Simulation summary

tetragonal PbTiO₃, +1% biaxial strain in the (110) plane by DFT-r2SCAN → mean atomic volume 13 Å³ per atom [experimental value: unstrained PbTiO3 (P4mm): volume = 12.63 Å³/atom (diffraction)]